In₂SeS in No. 187, ε_biax = +1% in the (0001) plane; B3LYP; calculated electronic band gap 1.4 eV
CrCo₃ in No. 221; MEAM (force field); bulk modulus 204 GPa
VNi₇ in No. 225; DFT-LDA (remark: doubtful); lowest q = 0 optical phonon frequency ν_opt (minus sign if imaginary) 111.6 cm-1
PbBi₂S₄ in No. 166; evGW@r2SCAN; calculated minimum direct band gap 1.267 eV
Sc₄Sb₂PSe in No. 123; mBEEF; electronic density of states near the Fermi level (within about 0.2 eV) 0.270 states/eV per atom
boron nitride (BN) in No. 42, under +1.5% shear between [100] and [010]; rev-vdW-DF2 (remark: doubtful: the k-points may have missed a band edge, or a crossing of bands); calculated minimum direct band gap 4.495 eV [measured: BN (hexagonal layered, P63/mmc): smallest direct gap 6.36 eV (film, 300 K, photocurrent excitation spectroscopy)]
Bi₂RuFeO₆ in No. 12; MACE-MPA-0 (machine-learned potential); GH 36.63 GPa; modulus of elasticity (Hill average) 98.56 GPa; Poisson's ratio νH in the Hill approximation 0.345; polycrystalline P-wave velocity 4.265 km/s; vt (polycrystal) 2.073 km/s; Debye temperature (elastic) 294.4 K
D019 Ni₃In, uniaxial strain ε = -0.8% along [0001]; PBEsol+DMFT; calculated electronic band gap 0.0 eV [measured: unstrained Ni3In (P63/mmc): band gap 0 eV (a metal, no gap)]
Mg₃S₂Se in No. 186; PET-OMat-S (machine-learned potential); mean atomic volume 24 A^3/atom
MnRh₂Ga in No. 225, ferromagnetic alignment; r2SCAN meta-GGA; magnetic moment per atom 1.1 μ_B/atom
lithium nitride (Li₃N) in No. 191; r2SCAN meta-GGA (remark: without LO-TO splitting); maximum zone-center phonon frequency (no LO-TO splitting) 682 cm-1
Sc₃Ni₂Hg in No. 123; PET-OMat-S (machine-learned potential); C44 46.24 GPa; Poisson's ratio νH in the Hill approximation 0.303; polycrystalline P-wave velocity 4.618 km/s; vt (polycrystal) 2.457 km/s; Debye temperature (elastic) 312.7 K
ZnCdTe₂ in No. 115, uniaxial strain ε = -1.5% along [110]; rSCAN; calculated minimum direct band gap 1.287 eV
B7NP3As3 in R3m; SevenNet-0 (machine-learned potential); mean atomic volume 12 A^3/atom
strontium tetrasulfide (SrS₄) in No. 15; DFT (PBEsol); heat of formation -0.7 eV atom⁻¹
V2Cu in Fmmm, +2.4% biaxial strain in the (001) plane; HSE06 hybrid DFT; calculated electronic band gap 0.0 eV